Computed values

[EAM (force field)] L12 Pd3Fe [Pm-3m, No. 221]: V/N = 14.0 Å3/atom
[PBE] orthorhombic calcium titanium oxide (CaTiO3) [Imma, No. 74] (remark: doubtful): electron effective mass m* = 0.77 m_0
[PBE] rhombohedral lead cadmium tin telluride (PbCdSnTe4) [R3m, No. 160], uniaxial strain ε = -4.5% along [0001]: calculated band gap Eg = 0.00 eV
[rev-vdW-DF2] trigonal HfSnS2Se2 [P3m1, No. 156], +2% equibiaxial strain in (0001): V/N = 24.8 Å3/atom
[MACE-MPA-0 (machine-learned potential)] orthorhombic Ti-Mo-Al compound Ti3MoAl8 [Amm2, No. 38]: lowest ω_opt(Γ) (< 0 if imaginary) = 93.51 cm-1
[PBE] Zr2N2ClBr [Pmm2] (remark: doubtful): electron effective mass m* = 0.49 m_0
[PBE+D3(BJ)] Zn2PBr [R3m], +2% biaxial strain in the (0001) plane: strain-induced change in total energy = 7.262 meV per atom, ⟨σ∥⟩ (tension positive) = 2.490 GPa
[PBE] hexagonal Mg-La-Ni compound Mg4LaNi [P-62m, No. 189]: maximum local spin moment = 0.000 μ_B
[LDA] monoclinic ordered In0.75Ga0.25N [Pm, No. 6]: V/N = 13.9 Å3/atom
[PBE] orthorhombic W-Mo compound WMo2 [Fmmm, No. 69], uniaxial [010] strain of +2%, laterally clamped: calculated band gap Eg = 0.00 eV
[rSCAN] Fe [Im-3m], spins ferromagnetic: magnetic moment per atom = 2.58 μ_B/atom [lab value: Fe (Im-3m): saturation moment per atom = 2.22 μB (from saturation magnetisation)]
[PBEsol] orthorhombic titanium palladium silicide (TiPdSi2) [Pmc2_1, No. 26], uniaxial [001] strain of -3.6%, laterally clamped: density of states N(E) averaged over approximately EF ± 0.2 eV = 0.399 states/eV per atom, strain-induced change in total energy = 11.11 meV per atom, stress along the uniaxial loading direction (positive for tension) = -7.064 GPa
[PBE] orthorhombic ordered Ge0.5Si0.5O2 [Cmmm, No. 65], uniaxial strain ε = +0.5% along [100]: strain-induced change in total energy = 0.220 meV per atom, stress along the uniaxial loading direction (positive for tension) = 2.147 GPa
[LAK] tetragonal hafnium vanadium tungsten nitride (HfV2WN2) [P4mm, No. 99]: density of states N(E) averaged over approximately EF ± 0.2 eV = 0.509 states/eV per atom
[SevenNet-l3i5 (machine-learned potential)] B2 TiRu, uniaxial strain ε = +2% along [001]: strain-induced change in total energy = 3.982 meV per atom, stress along the uniaxial loading direction (positive for tension) = 4.321 GPa
[r2SCAN] Ba2ZrPbO6 [Fm-3m], +1.5% biaxial strain in the (111) plane: calculated lowest direct bandgap = 2.559 eV
[GLLB-SC] cubic Ca2SbPO6 [Fm-3m, No. 225], under 4 GPa: calculated lowest direct bandgap = 4.254 eV
[PBEsol] rhombohedral Ni-Fe compound Ni3Fe [R-3m, No. 166]: magnetic moment per atom = 1.09 μ_B/atom [lab value: Fe0.25Ni0.75 (Pm-3m): saturation moment per atom = 1.22 μB (single crystal, 300 K, atomically ordered, volume magnetization)]
[PW91] Sn4CuAu3 [P-3m1], -2% biaxial strain in the (0001) plane (remark: doubtful: it includes the strain energy of another functional's geometry): strain-induced change in total energy = 9.489 meV per atom
[PBE] CuGaS2 [P4/mmm]: V/N = 16.2 Å3/atom [lab value: CuGaS2 (I-42d): volume = 18.75 Å³/atom (diffraction)]
[PBEsol] orthorhombic indium gold aluminum phosphide (InAuAl2P4) [Pmm2, No. 25], uniaxial strain ε = -2.4% along [010]: V/N = 21.4 Å3/atom
[r2SCAN] trigonal hafnium tungsten molybdenum nitride (Hf2WMo3N6) [P3m1, No. 156], under 4.5 GPa: density of states N(E) averaged over approximately EF ± 0.4 eV = 0.379 states/eV per atom
[PBE] trigonal Ta-Co-Cr compound TaCoCr [P3m1, No. 156]: calculated band gap Eg = 0.00 eV
[PBE] molybdenum sulfide (MoS2), freestanding sheet, ε = +3% along the shortest lattice translation, zero transverse strain (remark: without LO-TO splitting): highest optical phonon frequency at Γ = 452 cm-1
[PBE] rhombohedral zirconium platinum sulfide (Zr3PtS8) [R-3m, No. 166], -2% equibiaxial strain in (11-20): out-of-plane strain ε⊥ for the (11-20) orientation = 1.125 %
[SevenNet-0 (machine-learned potential)] tetragonal neodymium nickel oxide (Nd2NiO4) [I4/mmm, No. 139]: V/N = 13.8 Å3/atom [lab value: volume = 12.96 Å³/atom (diffraction)]
[optB86b-vdW] tetragonal manganese mercury sulfide (MnHg2S3) [I-4m2, No. 119] (remark: doubtful: it includes the strain energy of another functional's geometry): E_form = -0.32 eV per atom
[PBEsol] Al2SnO5 [Cmcm], -0.8% biaxial strain in the (001) plane: calculated lowest direct bandgap = 3.349 eV
[PET-OMAD-S+D3(BJ) (machine-learned potential)] rhombohedral Cs2HF [R-3m, No. 166], uniaxial strain ε = +1.2% along [0001]: V/N = 26.8 Å3/atom
[MACE-MPA-0 (machine-learned potential)] rhombohedral ordered AlP0.5As0.5 [R3m, No. 160]: Voigt–Reuss–Hill shear modulus = 39.01 GPa, Young's modulus (Voigt–Reuss–Hill average) = 102.4 GPa, elastic modulus C11 = 152.0 GPa, elastic modulus C12 = 64.47 GPa, elastic modulus C13 = 55.79 GPa, elastic modulus C33 = 162.3 GPa
[r2SCAN] monoclinic zirconium tungsten titanium silicide (ZrW4Ti3Si8) [Pm, No. 6]: magnetic moment per atom = 0.03 μ_B/atom
[PBE] tetragonal lead hafnium tin oxide (Pb2HfSnO6) [P4mm, No. 99]: E_form = -1.93 eV per atom